Simulation summary

WTe₂ (space group R3m, rhombohedral) | optB88-vdW | theoretical band gap: 0.9 eV [lab value: WTe2 (1T' monolayer, Pmn21): band gap = 0.06 eV (monolayer, film, doped, ARPES)]
Ca₃WO₆ (space group R-3, rhombohedral), biaxially strained by -2% in the (0001) plane | HSE06@PBE | theoretical minimum vertical band gap: 5.303 eV
GaAl3N4 (space group P-43m) | revPBE | atomic volume: 11 Å^3/atom
TiPdAlAs (space group Pmn2₁, orthorhombic), +1.6% [010] uniaxial strain | r²SCAN | theoretical band gap: 0.0 eV
MnHg₂Ga₂ (space group Fmmm, orthorhombic), cell parameters taken from MnHg₂Sn₂ | GGA-PBE | theoretical band gap: 0.0 eV
BaSn5 (space group P6/mmm) | MACE-MPA-0 (machine-learned potential) | softest optical mode frequency at q = 0 (negative if unstable): 38.46 cm-1
WMoO6 (space group P21), +2% biaxial strain in the (001) plane | SevenNet-0 (machine-learned potential) | total energy per atom referenced to zero strain: 7.175 meV/atom | average in-plane stress (tensile positive): 3.970 GPa
rock salt InTe, -3% [001] uniaxial strain | PET-OMat-S (machine-learned potential) (remark: without LO-TO splitting) | highest optical phonon frequency at Γ: 105 cm-1
Al₅InN₆ (space group P31m, trigonal) | RPBE | directionally averaged hole effective mass (harmonic mean): 0.669 m0
Cu₂ZnSnO₄ (space group P-3m1, trigonal), -2.4% biaxial strain parallel to (0001), zero out-of-plane strain | GGA-PBEsol (remark: doubtful) | total magnetic moment per atom: 0.1 μ_B/atom
Y₂Sc₂InN₅ (space group R3m, rhombohedral) | AM05 | directionally averaged hole effective mass (harmonic mean): 0.418 m0
alpha-CdIn₂Se₄, +4.5% [110]/[001] shear strain | GGA-PBEsol | total energy per atom referenced to zero strain: 3.862 meV/atom | shear stress τ: 0.971 GPa